DFT results

DFT-PBE predicts that the TiVGeSi3(100) surface in C2, no. 5 (6.2 Å film) has a surface energy γ of 1.8 J m-2.
MACE-MPA-0 (machine-learned potential) predicts that Li2ZnSi2O6 in P2, no. 3 has a ΔHf of -2.5 eV/atom.
DFT-PBE gives Cu3Sn in Pmmn, no. 59 an average DOS within approximately ±0.2 eV of the Fermi level of 0.283 states/eV per atom.
r2SCAN+D3(BJ) gives the B_i (q = 0) defect in Ga3B2As5 in Cm, no. 8 (30-atom cell) (remark: doubtful: the moment doesn't fit the electron count, so bands are partly filled on this k-mesh) a net spin magnetization integrated over the cell of 0.845 μ_B and a maximum site-projected spin moment of 0.158 μ_B.
DFT-PBEsol predicts that the niobium disulphide(101) surface in P42/mnm, no. 136 (8.7 Å film) (remark: doubtful) has an average DOS within approximately ±0.2 eV of the Fermi level of 0.368 states/eV per atom.
DFT-PBEsol predicts that N substituting for O (site 1 of 2) in HfZrSi2O8 in I-4 (1 in 16) has a net spin magnetization integrated over the cell of 1 μ_B.
DFT (LDA) predicts that GeBi4Te7 in P-3m1, no. 164 has a computed maximum bandgap in the neighbourhood of the Fermi energy of 0.337 eV and a computed occupied-unoccupied gap of 0.337 eV. Experimentally, it has a band gap of 0.21 eV (powder, temperature dependence of resistivity in the intrinsic region).
DFT-PBEsol gives the diindium pentatelluride(100) surface in I4/m, no. 87 (12.0 Å film) an average nearest-neighbor distance of 2.799 angstrom, a distance between the top and bottom atomic planes of the slab of 10.99 angstrom and a min. internuclear distance of 2.745 angstrom.